Simulation summary

Crystal & Symmetry & System & Method & Remark & ω_max(Γ) [cm⁻¹] & expt. \\
\hline
tetragonal intermetallic Cd3Zn2Sn & #123 & - & GGA-PBEsol & without LO-TO splitting & 139 & - \\
delafossite LaCuO2 & R-3m & +1% uniaxial strain along [11-20] & r²SCAN & without LO-TO splitting & 651 & unstrained LaCuO2 (3-layer polytype, R-3m): highest zone-centre phonon 652 cm⁻¹ (powder, Raman) \\
tetragonal intermetallic Hf2ZrRh & #123 & - & PET-OMAD-S (machine-learned potential) & without LO-TO splitting & 169 & - \\
monoclinic In4BAs3Sb2 & #8 & - & r²SCAN & without LO-TO splitting & 562 & - \\
trigonal titanium tungsten tantalum carbide (TiWTaC3) & #156 & - & SevenNet-l3i5 (machine-learned potential) & without LO-TO splitting & 641 & - \\
In3AlP3Sb & Pmm2 & +1% biaxial strain in the (100) plane & PET-OMat-S+D3(BJ) (machine-learned potential) & without LO-TO splitting & 389 & - \\
Sr2AlNbO6 & I4/m & - & r²SCAN & doubtful; without LO-TO splitting & 849 & - \\
cubic ordered Mg0.75Hg0.25S & #215 & biaxially strained by +1% in the (110) plane & GGA-PBEsol & without LO-TO splitting & 339 & - \\
Ti2RhPtGa2 & P-6m2 & +2.4% biaxial strain in the (0001) plane & SevenNet-l3i5 (machine-learned potential) & without LO-TO splitting & 211 & - \\
trigonal WHf2S5Te & #156 & - & r2SCAN+D3(BJ) & without LO-TO splitting & 412 & - \\
Zn2SSe & P-4m2 & - & GGA-PBEsol & without LO-TO splitting & 286 & - \\
monoclinic intermetallic TiCr5 & #12 & biaxially strained by -0.8% in the (010) plane & GGA-PBEsol & without LO-TO splitting & 367 & - \\
monoclinic Na2Ga2O2SSe & #6 & - & MACE-MPA-0 (machine-learned potential) & without LO-TO splitting & 647 & - \\
tetragonal intermetallic Ni2AuIn & #123 & - & HSE & without LO-TO splitting & 219 & - \\
tetragonal sodium cesium niobium oxide (Na2CsNbO4) & #121 & biaxially strained by -2% in the (001) plane & HSE & without LO-TO splitting & 836 & - \\
rhombohedral intermetallic Zr2Ir3Cd2 & #166 & under uniaxial strain of +2.4% in the [1-100] direction & PET-OMat-S (machine-learned potential) & without LO-TO splitting & 191 & - \\